At the HISS level, S substituting for O (4-fold site) in MgCuVO4 (Cmcm) (1 in 16) shows a calculated max. energy gap near EF of 2.731 eV and a calculated highest occupied to lowest unoccupied eigenvalue gap of 2.731 eV.
At the DFT-HSE06 level, Sb substituting for Te (2-fold site) in Ga2Te3 (I41md) (1 in 18) shows a calculated max. energy gap near EF of 0.885 eV, a calculated highest occupied to lowest unoccupied eigenvalue gap of 0.885 eV, a total magnetization of the cell of 1 μ_B and a maximum local spin moment of 0.383 μ_B. In experiments on undoped Ga2Te3 (F-43m), the band gap is 1.1 eV (298 K).
According to DFT-HSE06, substitutional Gd on the Ti site (Gd_Ti) in K2NiF4-type strontium orthotitanate (1 of 5 replaced) has a calculated max. energy gap near EF of 2.647 eV, a calculated highest occupied to lowest unoccupied eigenvalue gap of 1.249 eV, a total magnetization of the cell of 6 μ_B and a maximum local spin moment of 6.648 μ_B. In experiments on undoped Sr2TiO4 (I4/mmm), the band gap is 3.5 eV (powder, UV-Vis against BaSO4).
At the DFT (LDA) level, a neutral vacancy on the Ga sublattice (V_Ga) (site 5 of 7) in monoclinic Ga₇P₂As₅ (Cm, monoclinic) (28-atom supercell) shows a calculated max. energy gap near EF of 0.561 eV and a calculated highest occupied to lowest unoccupied eigenvalue gap of 0.000 eV.
At the N12 level, a neutral S-on-Te antisite in ZrPtS3Te (P3m1) (24-atom cell) shows a calculated max. energy gap near EF of 0.229 eV and a calculated highest occupied to lowest unoccupied eigenvalue gap of 0.229 eV.
At the DFT (LDA) level, substitutional Se on the Te site (Se_Te) (site 6 of 7) in monoclinic W₄STe₇ (Pm, monoclinic) (1 of 14 replaced) shows a calculated max. energy gap near EF of 0.563 eV and a calculated highest occupied to lowest unoccupied eigenvalue gap of 0.563 eV.
According to GW (G₀W₀@r²SCAN), substitutional Sn on the B site (Sn_B) in rhombohedral Be₂BO₃F (R3̄c, rhombohedral) (1 of 6 replaced) has a calculated max. energy gap near EF of 3.606 eV and a calculated highest occupied to lowest unoccupied eigenvalue gap of 3.573 eV.
According to DFT-r2SCAN, monoclinic MgCd₅S₄Te₂ (Cm, monoclinic) has a calculated max. energy gap near EF of 1.272 eV and a calculated highest occupied to lowest unoccupied eigenvalue gap of 1.272 eV.
According to HSE06+D3(BJ), substitutional Zr on the Ni site (Zr_Ni) in O1-nickel dioxide (P3̄m1, trigonal) (1 of 9 replaced) has a calculated max. energy gap near EF of 2.278 eV and a calculated highest occupied to lowest unoccupied eigenvalue gap of 2.278 eV.
At the HISS level, substitutional Ni on the Ga site (Ni_Ga) (6-fold site) in β-gallium oxide (dopant: Ni, 12.5%) (remark: doubtful) shows a calculated max. energy gap near EF of 3.151 eV. Experimentally, undoped Ga2O3 (beta (monoclinic), C2/m) has a band gap of 4.7 eV (XPS O 1s energy loss).
At the MN12-SX level, rhombohedral arsenic telluride shows a calculated max. energy gap near EF of 0.580 eV and a calculated highest occupied to lowest unoccupied eigenvalue gap of 0.580 eV. As measured, As2Te3 (monoclinic, C2/m) has a band gap of 1.0 eV (0 K).
According to DFT-HSE06, substitutional Pb on the Cu site (Pb_Cu) in 2H-YCuO₂ (P6₃/mmc, hexagonal) (1 of 8 replaced) (remark: doubtful: a hybrid seldom loses a moment, so this one has probably kept a false state from its start) has a calculated max. energy gap near EF of 1.832 eV, a calculated highest occupied to lowest unoccupied eigenvalue gap of 0.000 eV, a total magnetization of the cell of 0.000 μ_B and a maximum local spin moment of 0.000 μ_B. As measured, undoped YCuO2 (phase not stated) has an optical gap of 3.5 eV.
At the DFT-HSE06 level, neutral interstitial Cu (Cuᵢ) in monoclinic Lu₂GeSiO₇ (Cm, monoclinic) (33-atom supercell) (remark: doubtful) shows a calculated max. energy gap near EF of 2.182 eV.
According to DFT-HSE06, the neutral P self-interstitial (Pᵢ) in orthorhombic Rb₂PdP₂ (rubidium palladium phosphide) (Cmcm, orthorhombic) (30-atom supercell) has a calculated max. energy gap near EF of 1.041 eV, a calculated highest occupied to lowest unoccupied eigenvalue gap of 1.041 eV, a total magnetization of the cell of 1 μ_B and a maximum local spin moment of 0.233 μ_B.
According to DFT (LDA), substitutional Se on the S site (Se_S) (site 2 of 3) in monoclinic zirconium disulfide (ZrS₂) (C2/m, monoclinic) (dopant: Se, 8.33%) has a calculated max. energy gap near EF of 0.855 eV and a calculated highest occupied to lowest unoccupied eigenvalue gap of 0.855 eV. As measured, undoped ZrS2 (P-3m1) has a band gap of 1.82 eV.
According to r²SCANh, RbSn2Cl5 (I4/mcm) has a calculated max. energy gap near EF of 3.882 eV and a calculated highest occupied to lowest unoccupied eigenvalue gap of 3.882 eV.
According to DFT-HSE06, GeBi4Te7 (P-3m1) has a calculated max. energy gap near EF of 0.905 eV and a calculated highest occupied to lowest unoccupied eigenvalue gap of 0.905 eV. In experiments on GeBi4Te7 (P-3m1), the band gap is 0.21 eV (electrical resistivity).
At the DFT-HSE06 level, substitutional Br on the O site (Br_O) (site 2 of 2) in post-perovskite magnesium metasilicate (1 of 36 replaced) shows a calculated max. energy gap near EF of 5.881 eV and a calculated highest occupied to lowest unoccupied eigenvalue gap of 0.000 eV. Experimentally, undoped MgSiO3 (enstatite, Pbca) has a band gap of 8.8 eV (300 K, normal-incidence specular reflectance).
According to ωB97X, substitutional Re on the Ge site (Re_Ge) in thortveitite-type scandium pyrogermanate (1 of 6 replaced) (remark: doubtful) has a calculated max. energy gap near EF of 7.343 eV.
At the DFT-HSE06 level, S substituting for Te in LaYO2Te (I4mm) (1 in 5) shows a calculated max. energy gap near EF of 2.662 eV and a calculated highest occupied to lowest unoccupied eigenvalue gap of 2.662 eV.
According to DFT-HSE06, a neutral Si vacancy in Rb2SiAs2 (Ibam) (30-atom cell) has a calculated max. energy gap near EF of 0.965 eV and a calculated highest occupied to lowest unoccupied eigenvalue gap of 0.965 eV.
According to PBE0-1/3, substitutional Cl on the S site (Cl_S) (site 3 of 5) in trigonal Zr₂Sn₃S₅Se₅ (P3m1, trigonal) (1 of 15 replaced) (remark: doubtful) has a calculated max. energy gap near EF of 0.939 eV, a total magnetization of the cell of 0.500 μ_B and a maximum local spin moment of 0.103 μ_B.
According to DFT-PBEsol, a neutral H interstitial in KCd2F5 (Immm) (32-atom cell) has a calculated max. energy gap near EF of 3.074 eV and a calculated highest occupied to lowest unoccupied eigenvalue gap of 0.000 eV.
At the vdW-DF-cx level, Sr3V2AsO7 (Cm) (far pair) (remark: doubtful: the moment doesn't fit the electron count, so bands are partly filled on this k-mesh) shows a calculated max. energy gap near EF of 1.147 eV and a calculated highest occupied to lowest unoccupied eigenvalue gap of 0.000 eV.